Simulation summary

formula & space group & case & method & remark & result & lab value \\
\hline
NaCo2SbO4 & P4/nmm & - & r2SCAN & - & maximum spin magnetic moment on a single atom 2.560 Bohr magnetons & - \\
Sr2FeBiO6 & Fm-3m & - & LDA & not the ground state & maximum spin magnetic moment on a single atom 2.393 Bohr magnetons & - \\
Ag$_{2}$TlCrF$_{6}$ & P4/mnc, tetragonal & - & PBE+U & - & maximum spin magnetic moment on a single atom 2.920 Bohr magnetons & - \\
TiBiFe2O6 & R3 & - & HSE06 & not the ground state & maximum spin magnetic moment on a single atom 3.967 Bohr magnetons & - \\
Ru$_{2}$Co$_{2}$Cu$_{3}$Al$_{7}$ & P4mm, tetragonal & at 12 GPa & MS2 & doubtful & maximum spin magnetic moment on a single atom 0.631 Bohr magnetons & - \\
manganese aluminum oxide spinel & Fd-3m, cubic & - & r2SCAN & - & maximum spin magnetic moment on a single atom 4.460 Bohr magnetons & ordered moment = 3.3 μB (spinel, for Mn, neutron diffraction) \\
ReSbBr & P-6m2, hexagonal & - & HSEsol & - & maximum spin magnetic moment on a single atom 2.287 Bohr magnetons & - \\
ScLaBiFeO$_{6}$ & R3, rhombohedral & +0.75% strain applied along the [0001] axis & r2SCAN & not the ground state & maximum spin magnetic moment on a single atom 3.853 Bohr magnetons; E(ε) − E(0) 0.261 meV per atom; σ$_{uniaxial}$ (tensile > 0) 0.893 GPa & - \\
LiFeNbO$_{4}$ & Imma, orthorhombic & [100], [010] shear strain component = +4.5% & vdW-DF-C09 & - & maximum spin magnetic moment on a single atom 3.580 Bohr magnetons & - \\
spinel cobalt orthotitanate & Fd-3m, cubic & - & HSE06 & - & maximum spin magnetic moment on a single atom 2.639 Bohr magnetons & Co2TiO4 (alloy, Fd-3m): ordered moment = 2.11 μB (for Co, 1.6 K, neutron powder diffraction) \\
CuSnO$_{2}$ & I4mm, tetragonal & - & PBE & doubtful & maximum spin magnetic moment on a single atom 0.131 Bohr magnetons & - \\
YFe$_{2}$Co$_{2}$Ge$_{2}$ & Pnnm, orthorhombic & - & PBE & - & maximum spin magnetic moment on a single atom 2.330 Bohr magnetons & - \\
Ca$_{3}$Fe$_{2}$Zn$_{2}$P$_{4}$ & C2/m, monoclinic & - & PBE & - & maximum spin magnetic moment on a single atom 2.100 Bohr magnetons & - \\
SrCa2Fe6O12 & P-6 & - & r2SCAN & - & maximum spin magnetic moment on a single atom 4.060 Bohr magnetons & - \\
Fe$_{2}$S$_{3}$O$_{12}$ & R-3, rhombohedral & -2% isotropic strain within the (0001) plane & PBEsol & - & maximum spin magnetic moment on a single atom 4.047 Bohr magnetons; E(ε) − E(0) 2.720 meV per atom; half-trace of the in-plane stress tensor (compression negative) -1.385 GPa & Fe2S3O12 (monoclinic, P21/c): ordered moment = 4.52 μB (for Fe, 4.2 K, both Fe sites constrained equal, powder neutron diffraction) \\
RbTl2CrF6 & Fm-3m & - & r2SCAN & - & maximum spin magnetic moment on a single atom 2.870 Bohr magnetons & - \\